Computed values

PBEsol run on W3MoS4Se4, free-standing 2D crystal (remark: doubtful) finished: ionization energy = 5.84 eV
PBEsol run on monoclinic Cd4SrBaP4 (C2/m, no. 12) finished: mean nearest-neighbour (NN) distance of barium for a coordination number of 6 = 3.160 Å, mean nearest-neighbour (NN) distance of strontium for a coordination number of 6 = 3.131 Å
PBEsol run on Th2S3-type dititanium trioxide(001) (Pnma, no. 62), d_slab = 4.1 Å (remark: doubtful: it includes the strain energy of another functional's geometry) finished: surface energy γ = 1.90 J m-2
SevenNet-l3i5 (machine-learned potential) run on rhombohedral Co2Zr2PSb (R3m, no. 160) finished: V/N = 17.7 A^3/atom
rSCAN run on BaSi (Cmcm) (remark: doubtful: it includes the strain energy of another functional's geometry) finished: formation energy = -0.48 eV per atom [measured: formation enthalpy = -0.519 eV per atom (give or take 0.03, by Knudsen effusion)]
LDA run on iron monoaluminide, thin film exposing the (110) face, ~8 Å thick, outermost Al replaced by V (remark: doubtful) finished: calculated electronic band gap = 0.00 eV
r2SCAN+D3(BJ) run on InGaAlAs3 (P3m1), Si substituting for Al, 25% Si (remark: doubtful) finished: total spin magnetic moment of the cell = 0.444 μ_B, largest on-site spin moment = 0.073 μ_B
PBE run on monoclinic hafnium(IV) selenide(001) (P2_1/c, no. 14), d_slab = 6.6 Å finished: calculated electronic band gap = 1.36 eV [measured: bulk HfSe2 (P-3m1): band gap = 1.1 eV]
PBE run on In3Ga2As5 (Cm), (010) surface, 4.2 Å film finished: electron affinity (EA) = 3.65 eV
MACE-MPA-0+D3(BJ) (machine-learned potential) run on trigonal LuYLa2O6 (P3m1, no. 156) (remark: without LO-TO splitting) finished: highest Γ-point phonon frequency = 578 cm^-1
vdW-DF2 run on ordered Hf0.75Zr0.25S3, free-standing 2D crystal finished: ionization energy = 6.24 eV
r2SCAN run on 4H-germanium(10-10) (P6_3/mmc, no. 194), 6.9 Å film with H-terminated surfaces finished: surface energy referenced to the bulk and molecular H2 = 0.303 J m-2
WC run on rock-salt hafnium(IV) carbide finished: V/N = 12.3 A^3/atom
PBEsol run on monoclinic Al3B2P5 (Cm, no. 8), S substituting for P (next to 1 Al and 3 B), substitution level 1/15 (remark: doubtful: the moment doesn't fit the electron count, so bands are partly filled on this k-mesh) finished: total spin magnetic moment of the cell = 0.666 μ_B, largest on-site spin moment = 0.065 μ_B
PBEsol run on monoclinic Zn2Mg2CdTe5 (Pm, no. 6) finished: me* = 0.11 m_0
PBE run on monoclinic Si2GeN4(010) (P2_1/m, no. 11), d_slab = 4.4 Å finished: ionization energy = 5.79 eV